{"formula": "Hg2CdTe3", "sg": "Cc", "xc": "HSE", "calculated band gap Eg [eV]": 0.4}
{"formula": "α-GaO(OH)", "xc": "DD-r2SCANH with spin-orbit coupling", "calculated band gap Eg [eV]": 7.1, "experiment": "GaO(OH) (Pnma): band gap = 5.27 eV (film)"}
{"formula": "ordered TlTe0.5S1.5", "sg": "Pnma", "xc": "HSE", "calculated band gap Eg [eV]": 1.9, "experiment": "smallest direct gap = 1.61 eV (UV/Vis/NIR absorption)"}
{"formula": "Cu7In8SnS16", "sg": "I-4", "xc": "r2SCANh", "calculated band gap Eg [eV]": 0.0}
{"formula": "ThNF", "sg": "R-3m", "xc": "DD-r2SCANH with spin-orbit coupling", "calculated band gap Eg [eV]": 3.9, "experiment": "band gap = 3.0 eV (approximate experimental value)"}
{"formula": "CuBe2GaTe4", "sg": "I-4", "xc": "HSE", "calculated band gap Eg [eV]": 1.6}
{"formula": "Li24PtNb7O32", "sg": "R3m", "xc": "HSE", "calculated band gap Eg [eV]": 1.3}
{"formula": "CuPtSbS3", "sg": "P212121", "xc": "HSE", "calculated band gap Eg [eV]": 1.5}
{"formula": "La4PtSe3", "sg": "R-3m", "xc": "r2SCAN+rVV10", "calculated band gap Eg [eV]": 0.0}
{"formula": "chalcopyrite GaSb0.5As0.5", "xc": "QSGW", "calculated band gap Eg [eV]": 1.3, "experiment": "GaSb0.5As0.5 (alloy, F-43m): band gap = 0.81 eV"}
{"formula": "Sr2Zn2As3", "sg": "C2/m", "xc": "HSE", "calculated band gap Eg [eV]": 0.7}
{"formula": "Cu2S", "sg": "P43212", "xc": "r2SCAN+rVV10", "calculated band gap Eg [eV]": 0.9, "experiment": "Cu2S (P21/c): band gap = 1.2 eV (indirect)"}
{"formula": "beta-Ge3N4", "sg": "P63/m", "xc": "HSE", "calculated band gap Eg [eV]": 3.7}
{"formula": "ScSbO4", "sg": "Cmmm", "xc": "HSE", "calculated band gap Eg [eV]": 3.5}
{"formula": "Ra2BiFeS5", "sg": "Pnma", "xc": "r2SCAN+rVV10", "calculated band gap Eg [eV]": 1.4}
{"formula": "Zn3Te2Se", "sg": "Cc", "xc": "HSE", "calculated band gap Eg [eV]": 2.2}